We ran PET-MAD-S 1.6 (machine-learned potential) on Ga2AlNP2 (Cm) and found that its frequency of the lowest Γ-point optical mode (negative values denote imaginary frequencies) is 119.9 cm-1.
When Si8Ge3C5 (I-4m2) is calculated with MACE-MPA-0 (machine-learned potential), the enthalpy of formation is 0.2 eV per atom.
We ran HSE06 on an ultrathin sheet of Al5In3Ga4Te2Se10 and found that its theoretical E_g is 2.5 eV.
We ran PBE on Ti_{Hf} in Hf2Au (I4/mmm) (1-in-18 doping, with -0.75% equibiaxial strain parallel to (001)) and found that its electronic density of states near the Fermi level (within about 0.4 eV) is 0.484 states/eV per atom.
We ran Tersoff (force field) on germanium (Ge) and found that its Voigt–Reuss–Hill shear modulus is 58.05 GPa, its VRH Young's modulus is 138.7 GPa, its elastic stiffness constant C11 is 138.5 GPa, its elastic stiffness constant C12 is 44.43 GPa, its elastic stiffness constant C44 is 66.82 GPa and its Voigt-Reuss-Hill Poisson ratio ν_VRH is 0.195. Experiment gives Ge (Fd-3m) a shear modulus of 54.6 GPa, a Young's modulus of 132 GPa, a C11 of 129.2 GPa (single crystal, 273 K, high purity), a C12 of 48 GPa (cubic, single crystal, 298 K), a C44 of 68.3 GPa (diamond, 298 K, ultrasound) and a Poisson's ratio of 0.279.
We ran PBEsol on BaSrZr2O6 (I-42m) and found that its effective mass of electrons is 0.72 m_e.
We ran PBEsol on P_{O} (site 1 of 2) in SnSiO4 (C2221) (P doping level: 6.25%) and found that its net spin magnetic moment per cell is 1 Bohr magnetons and its maximum local spin moment is 0.367 Bohr magnetons.
When the (1 0 0) surface of TiCrO4 (Cmmm) (12.7 Å slab) is calculated with optB88-vdW, the E_vac − E_F is 6.4 eV.
We ran PBE+D3(BJ) on Al2B2N2AsP (P-6m2) and found that its cell parameter a is 3.206 Å and its cell length c is 13.00 Å.
When an ultrathin sheet of BiSb3Se4Te2 (Pm) (1-layer-thick film) is calculated with PBE+D3(BJ), the conduction band minimum below the vacuum level is 4.6 eV.
We ran LDA on neutral Ga_{In} (site 3 of 3) in InGaSe2 (P3m1) (relative to the pure elements, supercell of 36 atoms) (remark: doubtful: it includes the strain energy of another functional's geometry) and found that its formation enthalpy is -0.1 eV.
When SnGeBiSb3Te8 (Cm) is calculated with PBE+D3(BJ), the ΔH_mix relative to SnGeBi4Te8 (Cm) and SnGeSb4Te8 (Cm) is 1.784 meV per atom.
When the (110) surface of rock-salt TaC (Fm-3m) (14.3 Å film) is calculated with SCAN, the electronic density of states near the Fermi level (within about 0.2 eV) is 0.344 states/eV per atom.
We ran PBEsol on the (11-20) surface of Al2O3 (R3m) (6.0 Å film) and found that its E_surf is 1.2 J/m2. Experiment gives Al2O3 (phase not stated) a mean surface energy of 0.905 J/m² (face).
We ran PBE0@PBE on a neutral Si-on-Mg antisite (site 1 of 2) in Mg4GeSiO8 (P3m1) (28-atom cell) (remark: doubtful) and found that its theoretical largest eigenvalue gap in the neighborhood of the Fermi level is 2.747 eV.
When As_{Se} (next to 3 Hg and 1 Zn) in HgZn5Se2Te4 (P3m1) (1 of 6 replaced) is calculated with PBEsol, the cell parameter a is 4.228 Å, the cell length c is 20.99 Å, the doped-site bond distance d_avg, averaged over the 4 nearest neighbours is 2.504 Å and the change in cell volume per atom is -0.327 %.
When the (1 0 0) surface of hafnium silicon selenide (HfSiSe) (P4/nmm) (5.3 Å slab) is calculated with r²SCAN (remark: doubtful: it includes the strain energy of another functional's geometry), the E_surf is 2.0 J/m2.
We ran SevenNet-0 (machine-learned potential) on VMo2GeSi5 (Cm) and found that its V/N is 14 A^3/atom.
We ran PBEsol on Mg_{Zn} in zinc metasilicate (ZnSiO3) (Ibam) (1 of 8 replaced) and found that its cell parameter a is 9.377 Å, its lattice parameter b is 10.90 Å, its cell length c is 5.483 Å, its doped-site bond distance d_avg, averaged over the 4 nearest neighbours is 1.933 Å and its change in cell volume per atom is 0.099 %.
We ran r2SCAN+rVV10 on the (1 1 0) surface of TaWMo2 (Fm-3m) (6.7 Å slab) (remark: doubtful) and found that its electronic density of states near the Fermi level (within about 0.2 eV) is 0.975 states/eV per atom.
When the (1 1 0) surface of NbBi (I41md) (8.2 Å slab) is calculated with PBE, the E_vac − E_F is 3.8 eV.
We ran PBE on neutral In_{Al} in InAlPSb (R3m) (relative to the pure elements, supercell of 28 atoms) (remark: doubtful: it includes the strain energy of another functional's geometry) and found that its formation enthalpy is 0.4 eV.
We ran LDA on the (1 0 0) surface of rutile tin dioxide (7.1 Å slab) (remark: doubtful: it includes the strain energy of another functional's geometry) and found that its E_surf is 1.6 J/m2.
When cubic barium disilicide is calculated with HSE06, the theoretical largest eigenvalue gap in the neighborhood of the Fermi level is 0.430 eV and the theoretical highest occupied to lowest unoccupied eigenvalue gap is 0.430 eV. In the lab, BaSi2 (Pnma) shows a band gap of 1.24 eV (diffuse reflectance).